DFT results

Crystal; Symmetry; System; measured; Theory; Remark; Result
Nb7Ru; Im-3m; +4.5% uniaxial strain along [001]; -; HISS; -; mean atomic volume 17.4 Å^3/atom
CuCo3Al2; P4/mmm; -; -; r2SCAN; doubtful: it relaxed to a cell whose proportions differ from the given one's by over 8%; "elastic stiffness constant C13 132.6 GPa; elastic stiffness constant C33 191.1 GPa; elastic stiffness constant C44 143.9 GPa; largest on-site spin moment 1.558 Bohr magnetons; orbital magnetic moment of the most magnetic element 0.040 Bohr magnetons; νH 0.255"
In5PSb4; Cmmm; at 2 GPa; -; r2SCAN; -; density of electronic states g(E) within roughly 0.2 eV on either side of the Fermi level 0.432 states/eV per atom
C6H8B2O4; P-1; +2.4% biaxial strain in the (010) plane; -; rVV10; -; "ΔE vs. the undeformed cell 1.019 meV atom⁻¹; mean in-plane stress (negative in compression) 0.718 GPa"
Sc5CuSe6S2; R3m; -; -; PBEsol; -; formation enthalpy -1.54 eV per atom
FePt2Ag; P4/mmm; -; -; SevenNet-0 (machine-learned potential); -; "elastic stiffness constant C44 57.71 GPa; νH 0.335; polycrystalline longitudinal elastic wave velocity vl 3.783 km s⁻¹; polycrystalline transverse sound velocity 1.884 km s⁻¹; Debye temperature ΘD from the average sound velocity 254.9 K"
Ta2MoS2Se4; P3m1; -; -; vdW-DF2; -; formation enthalpy -0.74 eV per atom
ZrVN2; P3m1; +2% biaxial strain in the (0001) plane, other dimensions held; -; r2SCAN; -; "density of electronic states g(E) within roughly 0.4 eV on either side of the Fermi level 0.594 states/eV per atom; ΔE vs. the undeformed cell 14.65 meV atom⁻¹; mean in-plane stress (negative in compression) 10.97 GPa"
ScZn2SbO6; R3; -; -; PBEsol; -; "elastic stiffness constant C13 122.8 GPa; elastic stiffness constant C33 253.0 GPa; elastic stiffness constant C44 75.03 GPa; νH 0.315; polycrystalline longitudinal elastic wave velocity vl 6.989 km s⁻¹; polycrystalline transverse sound velocity 3.636 km s⁻¹"
LiNbO3-type TiMnO3; -; at 10 GPa; TiMnO3 (R-3) at ambient pressure: volume 10.89 Å³/atom (diffraction); rigid-ion Morse (force field); -; mean atomic volume 10.2 Å^3/atom
Hg2Cd6S7Se; P3m1; -; -; LDA; doubtful: it includes the strain energy of another functional's geometry; formation enthalpy -0.53 eV per atom
Zr2VS4Te2; Cm; -; -; PBEsol+DMFT; -; "largest screened d-shell local moment in the paramagnetic phase 1.399 Bohr magnetons; largest instantaneous d-electron local moment 2.134 Bohr magnetons; mass enhancement factor 2.180"
Mn5Ga6; Immm; -; -; HSE06; doubtful: it relaxed to a cell whose proportions differ from the given one's by over 8%; mean atomic volume 16.6 Å^3/atom
Be2Zn3S3Te2; R3m; -; -; r2SCAN; -; reciprocal of the direction-averaged inverse hole effective mass 0.320 m_0
VGe2; Pnma; -; -; MACE-MPA-0 (machine-learned potential); -; compression modulus 139 GPa
Ti2Ni4SnGa; P4/mmm; -; -; PET-OMat-S (machine-learned potential); -; mean atomic volume 13.8 Å^3/atom